Calculated properties

Compound & Space group & System & Functional & Remark & Theoretical minimum vertical band gap [eV] & measured \\
\hline
Pb2SeTe & P21/m & - & HSE06 & - & 0.998 & PbSe0.5Te0.5 (alloy, Fm-3m): band gap 0.3 eV (300 K, optical gap) \\
In6Se7 & P21/m & - & r2SCANh & doubtful & 0.666 & smallest direct gap 0.77 eV (300 K, microthermoreflectance) \\
GeBi3SbTe7 & P3m1 & at 2 GPa & HSE06 & doubtful: the step to a band edge, which was taken from another method's bands, may not hold here & 0.481 & - \\
tetragonal TiCuRbN2 & P-4m2, #115 & +0.75% [001] uniaxial strain & SCAN & - & 1.433 & - \\
orthorhombic ordered Ge0.5Si0.5O2 & Cmmm, #65 & +2% biaxial strain parallel to (100), zero out-of-plane strain & GW (G0W0 from PBE) & - & 4.755 & - \\
trigonal ordered In0.25Ga0.75Se0.5S0.5 & P3m1, #156 & - & HSE06@PBE & - & 1.572 & - \\
ScInGa2O6 & Cm & - & GW (G0W0 from PBE) & - & 3.323 & - \\
trigonal ordered Si0.5Ge0.5 & P-3m1, #164 & - & r²SCAN & - & 0.317 & - \\